DFT results

Crystal, Symmetry, Case, Functional, Remark, Result, experiment
trigonal yttrium oxyfluoride, -, -, r²SCAN+rVV10, -, enthalpy of formation -4.3 eV/atom, "formation enthalpy = -1235 kJ/mol (powder, 298 K, oxide melt drop solution calorimetry)"
cubic Ir3Ce, Pm-3m, -, DFT-PBE, -, volume per atom 17 Å³ per atom, Ir3Ce (R-3m): volume = 17.65 Å³/atom (diffraction)
rhombohedral NaGdS2 (sodium gadolinium sulfide), R-3m, -, DFT-PBEsol, -, theoretical density 4.50 g/cc, -
ThGe2, P6/mmm, (10-10) surface, r²SCAN+rVV10, -, surface energy 0.8 J m-2, -
TiC on twelve Al–N bilayers on −2.4%-strained GaN with In in plane 3 of the channel, -, -, our DFT code (PBE), planes in order from the GaN, sheet carrier density n_s 14.3 10¹²/cm²; ⟨Φ_B⟩ 2.43 eV; smallest buckling of any nitride plane 0.61 Å; depth of the 2DEG in the channel 6.01 Å; subband energy separation 1.15 eV, -
Li2NiO2, P-3m1, face: (0 0 1), "a learned potential, on slabs that it relaxed and DFT didn't", -, "Wulff-averaged surface energy from slabs optimized by a machine learning interatomic potential without DFT relaxation 0.81 J m-2; area fraction of the dominant facet family in the Wulff shape (MLIP-relaxed slabs, no DFT relaxation) 60 %; flatness of the equilibrium crystal shape from slabs relaxed with a machine-learning potential rather than DFT 1.74; Wulff shape elongation (MLIP-relaxed slabs, no DFT relaxation) 1; ECS sphericity from MLFF-relaxed slabs without DFT relaxation 0.81; {001} contribution to the surface area of the equilibrium crystal shape (ECS), from slabs optimized with an ML potential rather than DFT 38 %", -
Ca2O(OH)2, P-3m1, -, r²SCAN+rVV10, -, enthalpy of formation -2.4 eV/atom, -
orthorhombic NaKO, Pnma, -, DFT-HSE06, -, calculated direct band gap 4.11 eV, -
Sn in Al18Ga28In2N48 at −2% strain, -, -, HSE (32% exact exchange), -, formation energy relative to the unstrained binary compounds 75 meV per cation, -
"Cu2O, doped with 10^18 cm⁻³ N, grown at 1100 °C with anion share 0.2 and 10^−2 bar of hydrogen, annealed at 400 °C", -, -, VASP (PBEsol), "hydrogen from H2 or its compound with the anion, whichever gives it the lower chemical potential", log₁₀ of the hole density in cm⁻³ 20.68; E_A − E_V 0.145 eV; μ − μ_sat 0.224 eV, -
rhombohedral BAs (boron arsenide), R3m, H interstitial, "r²SCAN, against HSE06's band edges", -, donor energy level below the bottom of the conduction band 1.36 eV; interstitial hydrogen acceptor energy E_A − E_V 0.49 eV; depth of the defect's deepest level from the nearer band edge 0.49 eV, -
tetragonal Al2CuAgTe4, I-4, -, HSE06+D3, -, total magnetic moment per atom 0.0 μB/atom, -
trigonal AcTlI, P-3m1, -, vdW-DF-cx, -, total magnetic moment per atom 0.0 μB/atom, -
Na16W5Mo3O32, P-43m, interstitial Li, DFT-r2SCAN, -, interstitial lithium binding energy -0.29 eV; insertion voltage V_ins (one Li atom added) -0.29 V; relaxation volume of one Li interstitial 9.4 Å3; Δμ_tot of the cell upon incorporation of a single Li atom 1 Bohr magnetons, -
"CdTe, doped with 10^16.8 cm⁻³ P, grown at 480 °C with anion share 0.42", -, -, our DFT code (r²SCAN), -, log₁₀ of the hole density in cm⁻³ 16.78; log10 dopant solubility [cm^-3] 18.33; μ − μ_sat -0.440 eV, -
orthorhombic La3AsS3, Pnma, -, r²SCAN+rVV10, -, volume per atom 27 Å³ per atom, -
Cs2PbBr6, P21/c, -, r²SCAN+rVV10, -, enthalpy of formation -1.3 eV/atom, -
trigonal AlPtSrBa, P3m1, -, r²SCAN+rVV10, -, total magnetic moment per atom 0.0 μB/atom, -
Zr3Sn8O22, C2/m, -, DFT-r2SCAN, -, enthalpy of formation -2.3 eV/atom, -
L21 InZrPd2, -, -, DFT-r2SCAN, -, enthalpy of formation -0.8 eV/atom, -
NV⁻ defect in cubic SiC containing 1.1% carbon-13 and 3.7% silicon-29, -, -, "Our DFT code (PBE, 216 sites) and PyCCE", -, average number of nuclear-spin memories per center 0.568; Ramsey coherence time T_2* 0.725 µs; Hahn-echo coherence time T_2 1.60 ms, -
stibioclaudetite (SbAsO3), -, -, DFT-HSE06, -, calculated E_gap 4.4 eV, -
Si doped with 9×10¹⁴ cm⁻³ Al under +0.36% strain, -, -, "effective-mass theory with HSE06 parameters and dopant level, in ionisation statistics", -, carrier freeze-out temperature 79.0 K, -
monoclinic Pb2TlCl7, C2/m, -, "PBEsol, on the structure from r²SCAN+rVV10, of the electrons alone, at long wavelengths", -, n_PBEsol 2.177; PBEsol birefringence 0.261, -
BaLa2Au3Ge3, P3m1, (0001) surface, DFT-PBE, -, surface energy 0.7 J m-2, -
"20 µm, 4×10¹⁵ cm⁻³ doped 2H-AlGaN2 drift layer", -, -, VASP (mBJ), -, V_BR 7990 V; maximum field strength at breakdown 4.82 MV/cm; log10(J_tunnel) at V_BR -8.96 A/cm²; hole ionization threshold 5.68 eV, -
tetragonal TiNa2GeO5, P4/nmm, -, DFT-r2SCAN, -, volume per atom 13 Å³ per atom, volume = 13.74 Å³/atom (diffraction)
Li8HgCd3Cl16, Pm, -, r²SCAN+rVV10, -, formation energy with respect to competing phases 35 meV per atom, -
As2O3, Pna21, -, DD-r²SCANH with spin-orbit coupling, -, "smallest vertical gap relative to the band gap E_g, both from DD-r2SCANH 0.12 eV", -
Na2ErCl4F, Immm, -, DFT-r2SCAN, -, enthalpy of formation -2.6 eV/atom, -
"ZnSe–7% ZnS solid solution with 10^16.35 cm⁻³ N doping, grown at 1000 °C (anion share 0.18)", -, -, our DFT code (r²SCAN), "in holes, at the solubility limit", log₁₀(doping limit/cm⁻³) 18.06, -
AFI-type SiO2 at 370 K and 5 bar, -, -, PBE-D3(BJ), -, energy relative to quartz 9.4 kJ/mol per T, -